First-principles data

AlP2N3 in #12 | rev-vdW-DF2 | a-axis length: 13.66 Å | b-axis length: 3.156 Å | c: 8.030 Å | mass per unit volume: 2.971 g/cm³ | average nearest-neighbor distance: 1.718 Å | β angle of the conventional unit cell: 122.3 deg
tin iron germanide SnFeGe in #46, ferromagnetic (100) sheets with alternating magnetization | r²SCAN | maximum spin magnetic moment on a single atom: 1.544 Bohr magnetons
monoclinic HfO2 in #14, (001) biaxial strain, ε = +1.5% | HSE06@PBE | calculated lowest direct bandgap: 5.901 eV; vs measured: unstrained HfO2 (monoclinic, P21/c): smallest direct gap = 5.61 eV (powder, 300 K, diffuse reflectance)
Mo4AlCP2 in #164 | SevenNet-0 (machine-learned potential) | bulk modulus B: 203 GPa
Mn2PAs in Pmc21, +0.75% biaxial strain in the (001) plane | PBE | longest As bond length in the first coordination shell: 2.462 Å | strain component in the direction normal to (001): -0.470 %
ordered Ba0.5Ca0.5HfO3 in #25 | HSE06@PBE | calculated bandgap energy: 5.6 eV
hafnium titanium vanadium oxide HfTi2VO8 in #65, (010) biaxial strain, ε = +0.8% | LDA | a-axis length: 6.535 Å | b-axis length: 6.486 Å | c: 5.979 Å | mass per unit volume: 5.938 g/cm³ | average nearest-neighbor distance: 1.935 Å | smallest first-neighbour distance of vanadium: 1.897 Å
BN, sheet | HSE06 | calculated bandgap energy: 5.6 eV
HfGe2SiO8 in #5 | PBEsol | mean bond length between the Hf site and its 4 nearest neighbours: 1.936 Å
Fe2Co2PtNi3 intermetallic in #99 | r²SCAN | mean density of states in a window of roughly ±0.2 eV centred on EF: 0.551 states/eV per atom | spin polarization near the Fermi level: -50.08 % | maximum spin magnetic moment on a single atom: 3.216 Bohr magnetons
zirconium nitride ZrN in #194, +1% strain applied along the [0001] axis | PBEsol | average Poisson strain: -0.216 %
ordered Hf0.25Zr0.75S2 in #25 | SevenNet-l3i5 (machine-learned potential) (remark: without LO-TO splitting) | highest optical phonon frequency at Γ: 359 1/cm